Experimentally, PbCuAsS3 (Pmn21) has a band gap of 1.33 eV (295 K).
Q: What does r2SCAN0 give for seligmannite (PbCuAsS3)?
A: The calculated energy gap is 2.60 eV.

Measurements on GeI2 (P-3m1) find a band gap of 2.59 eV (optical measurement).
Q: What does DD-r2SCANH with spin-orbit coupling give for CdI2-type GeI2 (P-3m1) (on the r2SCAN+rVV10 structure)?
A: The calculated energy gap is 2.69 eV.

Task: estimate the an optimally tuned hybrid with spin-orbit coupling result for KY(TeO3)2 (Pnma) (r2SCAN-optimized structure).
Answer: calculated energy gap 5.23 eV

Task: estimate the HSEsol result for Mn4Nb2O9 (P-3c1).
Answer: calculated energy gap 3.48 eV

In the lab, CsAuI3 (I4/mmm) shows a band gap of 1.31 eV.
Task: estimate the HISS result for tetragonal CsAuI3 perovskite (I4/mmm) (on the r2SCAN+rVV10 structure).
Answer: calculated energy gap 0.90 eV

Experiment gives Yb2CdS4 (Fd-3m) an optical gap of 2.5 eV (spinel, approximate, optical absorption).
Q: What does rVV10 give for spinel Yb2CdS4?
A: The calculated energy gap is 0.00 eV.

Q: What does r2SCAN, corrected for spin-orbit coupling give for K3Ta2AsSe11 (Cc)?
A: The calculated energy gap is 1.46 eV.

In the lab, AgBr (Fm-3m) shows a band gap of 2.6 eV (NaCl structure, 298 K).
Q: What does HSE06 give for rock-salt AgBr?
A: The calculated energy gap is 2.03 eV.

As measured, Bi2Ga4O9 (Pbam) has a band gap of 2.75 eV (powder).
Q: What does HSEsol give for Bi2Ga4O9 (Pbam)?
A: The calculated energy gap is 4.21 eV.

In experiments on GaS (P63/mmc), the band gap is 2.5 eV.
Task: estimate the B3LYP result for beta-GaS (P63/mmc) (on the r2SCAN+rVV10 structure) (remark: it relaxed far from the starting structure).
Answer: calculated energy gap 2.87 eV

As measured, TiTe2 (P-3m1) has a band gap of 0 eV (metallic, no gap).
Q: What does vdW-DF2 give for 1T-TiTe2 (P-3m1)?
A: The calculated energy gap is 0.00 eV.

As measured, BiTeCl (P63mc) has a band gap of 0.7 eV (polar hexagonal layered, optical spectroscopy).
Q: What does r2SCAN+D3 give for BiTeCl (P63mc)?
A: The calculated energy gap is 1.53 eV.